Ga₂Li₆Zn (space group C2/m); DFT-PBEsol; mean distance from Li to its 10 nearest neighbours 2.906 Å
AgAsBiCl (space group R3m), two-dimensional (2D) nanosheet, 4 layers; PBE+D3(BJ); mean distance to the nearest neighbour 2.723 Å; height between the outermost atoms 26.16 Å; mean spacing of the layers 7.191 Å
AsGa₃PSb(0 1 0) surface (space group Imm2), 6.1 Å film; DFT-PBEsol; work function 4.79 eV
BiO₄Ta(1 1 0) surface (space group I4₁/amd), 5.3 Å film; DFT-PBE; mean distance to the nearest neighbour 1.927 Å; distance between the film's outermost nuclei 4.572 Å; shortest distance between two atoms 1.825 Å
AlAs₂Ga₂N(0 1 0) surface (space group Imm2), 3.8 Å film; optB88-vdW; ionization energy 4.58 eV
orthorhombic GeS (space group Pnma), two-dimensional (2D) nanosheet, 1 layer; rev-vdW-DF2; ionization energy 5.11 eV; vs observed: GeS (orthorhombic (GeS-type, Pnma)): ionisation energy = 5.7 eV (photoemission)
ordered Ge₀.₅Si₂.₅N₄ (space group I4̄), C_N (next to 1 Ge and 2 Si), 1 in 16; DFT-PBEsol; lattice constant a 6.526 Å; lattice constant c 6.571 Å; mean distance from the doped site to its 3 nearest neighbours 1.835 Å; change in volume per atom 1.156 %
AsGaIn₂Sb₂ (space group Imm2); DFT (LDA); theoretical gap between filled and empty levels 0.000 eV
χ-Co₃W, substitutional vanadium on the W site, 1 in 6; DFT-PBE; substitution energy -0.38 eV
Bi₅SbTe₉ (space group Cm), two-dimensional (2D) nanosheet, 1 layer; r²SCAN+D3(BJ); cleavage energy 0.31 J/m2
CaCo₂P₂ (space group I4/mmm); DFT (LDA); density of states within about 0.2 eV of the Fermi level 0.564 states/eV per atom; spin polarisation near the Fermi level 24.86 %; largest spin moment on one atom 0.521 μB; vs observed: ordered moment = 0.35 μB (single crystal, for Co, 4.2 K, zero-field 59Co NMR)
VTaC2 (space group P4/mmm), (110) surface, 8.6 Å film; PET-OMAD-S (machine-learned potential); surface energy 1.42 J/m2
Ge₂Sb₂Te₅ (space group Cm), In_Ge (site 2 of 2), 1 in 8; DFT-r2SCAN (remark: doubtful: it includes the strain energy of another functional's geometry); substitution energy -0.60 eV
NiPdSi2 (space group Pmn21), (100) surface, 5.1 Å film; AM05; density of states within about 0.2 eV of the Fermi level 0.378 states/eV per atom
HfO₄Si(0 1 0) surface (space group Cmmm), 16.4 Å film; SevenNet-0 (machine-learned potential); surface energy 1.18 J/m2
C₅HfNb₂Ta₂(0 1 0) surface (space group Cm), 8.9 Å film; DFT-PBEsol; mean distance to the nearest neighbour 2.140 Å; distance between the film's outermost nuclei 6.804 Å; shortest distance between two atoms 2.043 Å
ClNi₃PSn₂ (space group R3m), neutral V_Sn (7-fold site), 28-atom cell, from the pure elements; DFT-PBE; defect formation energy 1.39 eV
AuLuPt₃Zr (space group Cm); SevenNet-l3i5 (machine-learned potential); shear modulus (Hill average) 46.06 GPa; Young's modulus (Hill average) 125.3 GPa; highest zone-centre vibration of the computed cell 175.4 cm⁻¹
NbSe₈W₃ (space group P6̄m2); r²SCAN+rVV10; density of states within about 0.4 eV of the Fermi level 0.228 states/eV per atom
BaHf₂O₆Sr (space group P4/mmm); DFT-r2SCAN; highest zone-centre vibration of the computed cell 815.0 cm⁻¹
TaNbRu6 (space group P4/mmm); BLYP; density of states within about 0.4 eV of the Fermi level 1.060 states/eV per atom
Be2IBr3 (space group Cm); PBE+D3(BJ); hole mass (harmonic mean over directions) 2.521 m_e; shear modulus (Hill average) 5.93 GPa; Young's modulus (Hill average) 14.73 GPa; highest zone-centre vibration of the computed cell 568.5 cm⁻¹; energy of mixing from BeBr2 and BeI2 in the Ibam structure 5.294 meV/atom; Poisson's ratio (Hill average) 0.242
Al₂InN₇Sc₄ (space group Cm); DFT-PBE; lattice constant a 13.67 Å; lattice constant b 3.135 Å; lattice constant c 7.710 Å; density 4.856 g/cm³; mean distance to the nearest neighbour 2.160 Å; β of the conventional cell 112.4 °
OsSe2 (space group Pnnm), (010) surface, 8.9 Å film; PW91 (remark: doubtful: it includes the strain energy of another functional's geometry); surface energy 1.15 J/m2